First-principles data

SrBeAsH (P3m1), neutral As vacancy, 36-atom cell
functional: PBEsol
remark: doubtful
net spin moment of the cell: 0.098 μB
largest spin moment on one atom: 0.002 μB

In3AlSb3As (Amm2)
functional: r²SCAN
volume: 32.0 Å³/atom

ordered Sn$_{0.1}$Ge$_{0.2}$Si$_{0.7}$ (No. 44)
functional: r²SCAN
computed widest gap near the Fermi level: 0.348 eV
computed gap between filled and empty levels: 0.348 eV

aluminum antimonide, substitutional bismuth on the aluminum site, substitution level 1/27
functional: TM
remark: doubtful: it includes the strain energy of another functional's geometry
substitution energy: 1.36 eV

copper germanium sulfide(100) surface (No. 44), 7.5-Å-thick slab
functional: HSE06
ionization potential: 5.86 eV

ordered Mg$_{0.2}$Cd$_{0.8}$O(100) surface (No. 82), 15.7-Å-thick slab
functional: HSE06
electron affinity: 5.49 eV

Sc$_{4}$PdGa$_{3}$(110) surface (No. 123), 7.0-Å-thick slab
functional: HSE06
remark: doubtful: the k-mesh, or the interpolation on it, may be too coarse
work function: 3.89 eV

Hf2V2SiGe (Cmcm)
functional: PBEsol
remark: doubtful: it relaxed to a cell whose proportions differ from the given one's by over 8%
volume: 15.8 Å³/atom

ScAu$_{3}$(001) surface (No. 59), 14.9-Å-thick slab
functional: rSCAN
work function: 4.51 eV

potassium vanadium antimonide (No. 191), neutral antimony monovacancy (6-fold site), 27-atom supercell
functional: r²SCAN
mean outward shift of the defect site's first shell of neighbours: 0.040 Å
largest shift of a host atom: 0.086 Å

CoNi$_{2}$Cu (No. 119)
functional: r²SCAN
density of states within about 0.4 eV of the Fermi level: 0.924 states/eV per atom
spin polarisation near the Fermi level: -68.34 %
largest spin moment on one atom: 2.040 μB

IrPdGe$_{2}$ (No. 31), neutral boron at an interstitial site, 32-atom host supercell, chemical potentials taken from the elemental phases
functional: PET-MAD-S 1.6 (machine-learned potential)
formation energy: 1.75 eV

antiperovskite Cr$_{3}$GaN (No. 221)
functional: r²SCAN
lattice constant a: 3.794 Å
lab value: a = 3.879 Å (cubic antiperovskite)

YSc$_{2}$In$_{2}$N$_{5}$(110) surface (No. 139), 7.0-Å-thick slab
functional: PET-OMAD-S (machine-learned potential)
surface energy: 0.99 J/m2

Cd$_{2}$Zn$_{3}$S$_{3}$Se$_{2}$ (No. 44)
functional: r²SCAN+SOC
remark: doubtful: it includes the strain energy of another functional's geometry
formation energy: -0.86 eV/atom

Ba2Ca3Ag2 (C2/m), (110) surface, 8.4 Å film
functional: HSE12s
computed band gap: 0.00 eV

Zn$_{5}$SSe$_{2}$Te$_{2}$ (No. 119)
functional: r²SCAN
computed band gap: 1.59 eV

SrZrO3 (C2/c)
functional: SevenNet-l3i5 (machine-learned potential)
volume: 16.0 Å³/atom
lab value: SrZrO3 (Pnma): volume 13.79 Å³/atom (diffraction)

PtPb2 (I4/mcm), Bi substituting for Pb, 1 in 16
functional: OFR2
remark: doubtful: it includes the strain energy of another functional's geometry
substitution energy: 0.04 eV

Co$_{4}$Pd$_{3}$Ni$_{3}$ (No. 156), substitutional copper on the nickel site (next to 9 Ni and 3 Pd), 16.7% Cu substitution
functional: PBEsol
density of states within about 0.4 eV of the Fermi level: 1.089 states/eV per atom
spin polarisation near the Fermi level: -61.91 %
net spin moment of the cell: 18.91 μB
largest spin moment on one atom: 1.884 μB

CuHg$_{2}$AlSe$_{4}$ (No. 82), substitutional cadmium on the mercury site (site 1 of 2), substitution level 1/8
functional: revPBE0+SOC
computed widest gap near the Fermi level: 1.537 eV
computed gap between filled and empty levels: 1.537 eV

Ag$_{2}$Cu$_{3}$Al, (001)-oriented film, thickness ≈ 13 Å, indices referred to the ordered cell
functional: r²SCAN
density of states within about 0.2 eV of the Fermi level: 0.275 states/eV per atom

SrTlO$_{2}$Br(010) surface (No. 11), 6.5-Å-thick slab
functional: HSE03
electron affinity: 2.82 eV

FeAl$_{2}$ (No. 227), neutral aluminum-on-iron antisite defect, 24-atom supercell
functional: LDA
density of states within about 0.4 eV of the Fermi level: 0.646 states/eV per atom

potassium hexabromoiridate(IV) (No. 12), (001) surface, 17.8-Å-thick slab
functional: PBEsol
surface energy: 0.08 J/m2

LaLu$_{2}$AlO$_{6}$(110) surface (No. 31), 9.3-Å-thick slab
functional: r²SCAN+D3(BJ)
ionization potential: 4.27 eV

CeAgGe, (11$\bar{2}$0)-oriented film, thickness ≈ 9 Å, Gd substituted for the outermost Ce
functional: PBEsol
largest spin moment on one atom: 6.984 μB

Ag$_{2}$SnSe$_{2}$Te(010) surface (No. 36), 7.5-Å-thick slab
functional: LDA
ionization potential: 5.28 eV

body-centered cubic sodium(111) surface, 14.5-Å-thick slab
functional: r²SCAN
remark: doubtful
density of states within about 0.2 eV of the Fermi level: 0.634 states/eV per atom

Ca2Pd3Bi (R-3m), Sr substituting for Ca, 25% Sr
functional: MS-B86bl
density of states within about 0.4 eV of the Fermi level: 0.440 states/eV per atom

AgAuCu2In8 (I4/mmm)
functional: PBEsol
bulk modulus: 67 GPa

WC-type niobium nitride (No. 187), substitutional cadmium on the niobium site, substitution level 1/18
functional: r²SCAN+SOC
substitution energy: 5.28 eV